Calculated properties

Compound; Symmetry; System; Functional; Atomic volume [Å^3/atom]; experiment
hexagonal Fe3SnU2; P63/mmc; -; MACE-MPA-0 (machine-learned potential); 17; -
Tm2O2Se; P-3m1; -; GGA-PBEsol; 16; -
La4Ni6Au2SiGe7; I-42m; +2% biaxial strain in the (001) plane; GGA-PBEsol; 18; -
orthorhombic AuIS2; C2221; -; r²SCAN+rVV10; 29; -
rhombohedral Ga5In2P7; R3m; -; r²SCAN; 22; -
monoclinic GeSSnTe; Pm; uniaxial [010] strain of -3%; r²SCAN+rVV10; 26; -
monoclinic Cu4HgSe6Sn2Te2Zn; Cm; uniaxial [010] strain of +1.5%; optPBE-vdW; 27; -
α-carbon tetrafluoride; C2/c; P = 0.5 GPa; HSE06+D3; 13; CF4 (C2/c) at ambient pressure: volume = 13.28 Å³/atom (diffraction)